Formula, Symmetry, System, Theory, Calculated minimum direct band gap [eV], observed
O2Sr, "Cmcm, No. 63", +0.75% uniaxial strain along [001], GW (G0W0 from HSE06), 6.238, -
MgO2Zn, "P-6m2, No. 187", +3% biaxial strain in the (10-10) plane, DFT-HSE06, 3.413, "MgO2Zn (alloy, P63mc): band gap = 4.5 eV (film)"
LaN, F-43m, -, MS2, 2.462, -
Se2TeZn3, "Imm2, No. 44", -, LC-ωPBE, 6.692, -